Computed values

Within DFT (r2SCAN), tetragonal CrPd2Au (P4/mmm, #123) is found to have a volume of 15 Å³/atom.

tetragonal Pt5Au4 (I4/mmm, #139) was studied in DFT-PBEsol, where its volume equals 16 Å³/atom.

Within rev-vdW-DF2, monoclinic HfTiS2Se2 (C2/m, #12) is found to have a volume of 22 Å³/atom.

Within DFT-PBEsol, tetragonal NiAgCu2 (I4/mmm, #139) is found to have a volume of 12 Å³/atom.

Within DFT (r2SCAN), orthorhombic LaFeCoAsN (Cmc21, #36) (remark: doubtful) is found to have a volume of 15 Å³/atom.

rhombohedral Ta2W3Mo2 (R-3m, #166) was studied in r²SCAN+SOC, where its volume equals 16 Å³/atom.

Within DFT-PBEsol, tetragonal Pb2Sn2SSe3 (P4mm, #99) is found to have a volume of 27 Å³/atom.

tetragonal NaAlSi (P4/nmm, #129) was studied in DFT-PBEsol, where its volume equals 21 Å³/atom. Measurements on it find a volume of 21.03 Å³/atom (diffraction).

Within PET-OMat-S (machine-learned potential), La2AuGe (Fm-3m) is found to have a volume of 27 Å³/atom.

monoclinic antimony oxysulfide (Sb2OS2) (C2/m, #12) was studied in DFT (r2SCAN), where its volume equals 23 Å³/atom. In the lab, Sb2OS2 (P-1) shows a volume of 22.01 Å³/atom (diffraction).

rhombohedral LiSnS2 (R-3m, #166) was studied in PET-MAD-S 1.6 (machine-learned potential), where its volume equals 19 Å³/atom.

orthorhombic Cd3Ga (Cmcm, #63) was studied in DFT-PBEsol, where its volume equals 21 Å³/atom.

Within DFT-PBEsol, TiAu4 (I4/m) is found to have a volume of 16 Å³/atom.

Within SevenNet-0 (machine-learned potential), triclinic CuAgBiO4 (P-1, #2) is found to have a volume of 13 Å³/atom.

B1 yttrium monosulfide was studied in DFT (LDA), where its volume equals 20 Å³/atom. Experiment gives it a volume of 20.65 Å³/atom (diffraction).

Within PET-OMat-S (machine-learned potential), tetragonal YCo4Sn6 (I-42m, #121) is found to have a volume of 19 Å³/atom.